Simulation summary

- FePt5 in C2/m, +2% biaxial strain in the (100) plane: DFT-PBEsol cell parameter a 11.71 angstrom, b-axis lattice constant 2.790 angstrom, lattice constant c 5.588 angstrom, calculated density 19.33 g/cm^3, average nearest-neighbour interatomic distance 2.686 angstrom, shortest Fe–X distance (X in the first shell) 2.672 angstrom
- C9H6FeO8 in P-1, under an applied pressure of 1.5 GPa: r2SCAN+D3(BJ) cell parameter a 6.055 angstrom, lattice constant c 10.04 angstrom, calculated density 1.994 g/cm^3, average nearest-neighbour interatomic distance 1.173 angstrom, shortest C–X distance (X in the first shell) 1.082 angstrom, maximum first-shell C–neighbour separation r_max 1.341 angstrom
- C13H6S12 in P-1, under an applied pressure of 0.5 GPa: HSE06+D3 cell parameter a 6.431 angstrom, b-axis lattice constant 9.052 angstrom, lattice constant c 17.34 angstrom, calculated density 1.940 g/cm^3, average nearest-neighbour interatomic distance 1.421 angstrom, shortest S–X distance (X in the first shell) 1.727 angstrom
- Cd3Hg2ZnTe6 in Cm, under biaxial strain of +1.5% in the (001) plane: DFT (r2SCAN) cell parameter a 20.27 angstrom, b-axis lattice constant 4.657 angstrom, lattice constant c 9.090 angstrom, calculated density 6.247 g/cm^3, average nearest-neighbour interatomic distance 2.789 angstrom, shortest Zn–X distance (X in the first shell) 2.673 angstrom
- Mn6Te5S in R3, uniaxially strained by +0.8% along [11-20]: hybrid DFT (HSE06) cell parameter a 7.065 angstrom, lattice constant c 19.76 angstrom, calculated density 5.799 g/cm^3, average nearest-neighbour interatomic distance 2.772 angstrom, shortest Te–X distance (X in the first shell) 2.834 angstrom, maximum first-shell Te–neighbour separation r_max 3.058 angstrom
- PbHg2SeTe2 in P3m1, under an applied pressure of 2 GPa: DFT (r2SCAN) cell parameter a 4.501 angstrom, lattice constant c 23.99 angstrom, calculated density 7.436 g/cm^3, average nearest-neighbour interatomic distance 2.797 angstrom, mean distance between the mercury site and the 4 closest atoms 2.755 angstrom
- rhombohedral graphite (carbon) in R-3m: r2SCAN+rVV10 cell parameter a 2.457 angstrom, lattice constant c 10.03 angstrom, calculated density 2.283 g/cm^3, average nearest-neighbour interatomic distance 1.419 angstrom, shortest C–X distance (X in the first shell) 1.419 angstrom, maximum first-shell C–neighbour separation r_max 1.419 angstrom [expt.: a = 2.456, c = 10.044 Å (β-graphite (rhombohedral, 3R)); C (phase not stated): density 2.3 g/cm³ (less dense of two forms listed)]
- Rn in Im-3m, under an applied pressure of 3 GPa: HSE06+D3 cell parameter a 4.637 angstrom, calculated density 7.397 g/cm^3, average nearest-neighbour interatomic distance 4.015 angstrom, shortest Rn–X distance (X in the first shell) 4.015 angstrom, maximum first-shell Rn–neighbour separation r_max 4.015 angstrom, relative change in volume ΔV/V_0 -35.16 %
- CaTiF6 in R-3: DFT-PBEsol cell parameter a 5.767 angstrom, lattice constant c 14.27 angstrom, calculated density 2.447 g/cm^3, average nearest-neighbour interatomic distance 1.920 angstrom
- Fe7Ni3 in C2/m, uniaxially strained by +1% along [001]: DFT-PBEsol cell parameter a 12.88 angstrom, b-axis lattice constant 3.406 angstrom, lattice constant c 5.047 angstrom, calculated density 8.665 g/cm^3, average nearest-neighbour interatomic distance 2.443 angstrom, shortest Ni–X distance (X in the first shell) 2.443 angstrom
- Sn4S3Te in Cmmm, at 8 GPa: DFT (r2SCAN) cell parameter a 8.039 angstrom, b-axis lattice constant 11.46 angstrom, lattice constant c 4.080 angstrom, calculated density 6.174 g/cm^3, average nearest-neighbour interatomic distance 2.812 angstrom, shortest Te–X distance (X in the first shell) 2.965 angstrom
- Hf2ZrSnS8 in P1: r2SCAN+D3(BJ) cell parameter a 6.957 angstrom, b-axis lattice constant 7.280 angstrom, lattice constant c 11.29 angstrom, calculated density 5.031 g/cm^3, average nearest-neighbour interatomic distance 2.534 angstrom, shortest Zr–X distance (X in the first shell) 2.542 angstrom
- CrVO4-type aluminium orthophosphate: DFT (r2SCAN) cell parameter a 5.101 angstrom, b-axis lattice constant 7.561 angstrom, lattice constant c 5.981 angstrom, calculated density 3.511 g/cm^3, average nearest-neighbour interatomic distance 1.575 angstrom [expt.: AlPO4 (berlinite, P3121): density 2.56 g/cm³]
- InGa7Te2Se6 in P3m1, at 2 GPa: r2SCAN+D3(BJ) cell parameter a 3.815 angstrom, lattice constant c 31.81 angstrom, calculated density 5.517 g/cm^3, average nearest-neighbour interatomic distance 2.477 angstrom, shortest Te–X distance (X in the first shell) 2.587 angstrom, maximum first-shell Te–neighbour separation r_max 2.740 angstrom
- Lu2Mo2C3 in C2/m: DFT (r2SCAN) cell parameter a 11.22 angstrom, b-axis lattice constant 3.335 angstrom, lattice constant c 5.586 angstrom, calculated density 9.717 g/cm^3, average nearest-neighbour interatomic distance 2.141 angstrom, cell angle beta (conventional cell) 109.2 °
- Hf3Co6B3Si2Ge in Fmm2, -0.75% biaxial strain in the (001) plane: DFT (r2SCAN) cell parameter a 5.041 angstrom, b-axis lattice constant 15.13 angstrom, lattice constant c 9.099 angstrom, calculated density 10.05 g/cm^3, average nearest-neighbour interatomic distance 2.202 angstrom, shortest Hf–X distance (X in the first shell) 2.675 angstrom
- Nb2Co7 in C2/m, under biaxial strain of -0.8% in the (100) plane: DFT-PBEsol cell parameter a 4.536 angstrom, b-axis lattice constant 7.896 angstrom, lattice constant c 6.022 angstrom, calculated density 9.572 g/cm^3, average nearest-neighbour interatomic distance 2.374 angstrom, shortest Co–X distance (X in the first shell) 2.268 angstrom [expt.: Nb2Co7 (C2/m): a = 4.587, b = 8.151, c = 6.222 Å (synchrotron powder X-ray diffraction, on the paper's own axes)]
- Hf3TaS2Te5Se in Pm, under biaxial strain of -3% in the (010) plane: r2SCAN+D3(BJ) cell parameter a 8.852 angstrom, b-axis lattice constant 3.801 angstrom, lattice constant c 9.261 angstrom, calculated density 7.981 g/cm^3, average nearest-neighbour interatomic distance 2.650 angstrom, shortest Ta–X distance (X in the first shell) 2.595 angstrom
- Ba2LaNbO6 in C2/m: DFT (r2SCAN) cell parameter a 10.53 angstrom, b-axis lattice constant 6.089 angstrom, lattice constant c 6.168 angstrom, calculated density 6.191 g/cm^3, average nearest-neighbour interatomic distance 2.181 angstrom, cell angle beta (conventional cell) 125.1 °
- Pb3HgTe4 in P4/mmm, under an applied pressure of 4 GPa: DFT (r2SCAN) cell parameter a 4.429 angstrom, lattice constant c 12.57 angstrom, calculated density 8.972 g/cm^3, average nearest-neighbour interatomic distance 3.105 angstrom, shortest Hg–X distance (X in the first shell) 3.089 angstrom, maximum first-shell Hg–neighbour separation r_max 3.132 angstrom
- MgV4Co5 in P4/mmm: DFT (r2SCAN) cell parameter a 2.896 angstrom, lattice constant c 14.76 angstrom, calculated density 7.013 g/cm^3, average nearest-neighbour interatomic distance 2.477 angstrom
- In2O3 in C2/m: DFT (r2SCAN) cell parameter a 13.70 angstrom, b-axis lattice constant 3.309 angstrom, lattice constant c 8.317 angstrom, calculated density 7.485 g/cm^3, average nearest-neighbour interatomic distance 2.139 angstrom, cell angle beta (conventional cell) 101.5 ° [expt.: In2O3 (Ia-3): density 7.12 g/cm³ (bulk)]
- C3H6N2S in P2_1/c, under an applied pressure of 0.5 GPa: r2SCAN+D3(BJ) cell parameter a 5.784 angstrom, b-axis lattice constant 14.34 angstrom, calculated density 1.589 g/cm^3, average nearest-neighbour interatomic distance 1.163 angstrom, shortest C–X distance (X in the first shell) 1.088 angstrom, maximum first-shell C–neighbour separation r_max 1.344 angstrom [expt.: C3H6N2S (P21/c): a = 5.898 Å (single crystal, 120 K, single-crystal X-ray diffraction, on the paper's own axes)]
- Ti2PtNiSi2 in R3m, +2.4% uniaxial strain along [11-20]: DFT (r2SCAN) cell parameter a 4.041 angstrom, lattice constant c 19.73 angstrom, calculated density 7.134 g/cm^3, average nearest-neighbour interatomic distance 2.419 angstrom, shortest Pt–X distance (X in the first shell) 2.502 angstrom, maximum first-shell Pt–neighbour separation r_max 2.547 angstrom